Simulation summary

PdAl4Si (P4/mmm) | r²SCAN | density of states within about 0.2 eV of the Fermi level: 0.296 states/eV per atom
BaCaCd2Ag2 (P-3m1) | r²SCAN | density of states within about 0.2 eV of the Fermi level: 0.607 states/eV per atom | Drude plasma energy (mean over directions): 4.417 eV | Drude plasma energy (in the basal plane): 5.029 eV | resistivity times mean free path, ρλ (mean over directions): 16.18 10⁻¹⁶ Ω m² | resistivity times mean free path, ρλ (in the basal plane): 13.09 10⁻¹⁶ Ω m² | resistivity times mean free path, ρλ (along c): 30.59 10⁻¹⁶ Ω m²
rock salt tantalum carbide, +1.5% strain applied along the [110] axis | LDA | density of states within about 0.2 eV of the Fermi level: 0.311 states/eV per atom | mean Fermi velocity: 9.469 10⁵ m/s | Drude plasma energy (mean over directions): 8.278 eV | resistivity times mean free path, ρλ (mean over directions): 6.935 10⁻¹⁶ Ω m² | energy relative to the unstrained cell: 3.499 meV/atom | uniaxial stress, positive in tension: 7.074 GPa [experiment: unstrained TaC (Fm-3m): plasma energy 7.9 eV (fit to optical phase data)]
zeta-V4C3 | HSE12s | density of states within about 0.2 eV of the Fermi level: 0.380 states/eV per atom
Mn3FeNi2 (P4/mmm) | BLYP (remark: doubtful: the cells may be in different spin or electronic states, so their differences needn't come from the stated change) | density of states within about 0.2 eV of the Fermi level: 0.996 states/eV per atom | spin polarisation near the Fermi level: -18.64 % | largest spin moment on one atom: 3.488 μB
Rh2CdLi3 (Cmmm) | GGA-PBEsol | density of states within about 0.2 eV of the Fermi level: 0.436 states/eV per atom
HfZrCTe (P-6m2) | MS-B86bl | density of states within about 0.2 eV of the Fermi level: 0.220 states/eV per atom
Au2Ag2Al (I4/mmm) | MS-PBEl | density of states within about 0.2 eV of the Fermi level: 0.257 states/eV per atom
Ba2Cu3S5 (Cmmm), +3% biaxial strain parallel to (001) | HISS (remark: doubtful: it relaxed to a cell whose proportions differ from the given one's by over 8%) | density of states within about 0.2 eV of the Fermi level: 0.094 states/eV per atom | energy relative to the unstrained cell: 18.36 meV/atom | mean in-plane stress, positive in tension: 3.751 GPa
Cu3Au-type MnNi3 | revTPSS | density of states within about 0.2 eV of the Fermi level: 0.831 states/eV per atom | mean Fermi velocity: 2.740 10⁵ m/s | spin polarisation near the Fermi level: 5.60 % | largest spin moment on one atom: 3.204 μB [experiment: ordered moment 3.5 μB (for Mn, neutron diffraction)]
W5Pb (Cmmm) | BEEF-vdW | density of states within about 0.2 eV of the Fermi level: 0.786 states/eV per atom
HgZnSi2Bi4 (I-4) | r2SCAN+SOC | density of states within about 0.2 eV of the Fermi level: 0.092 states/eV per atom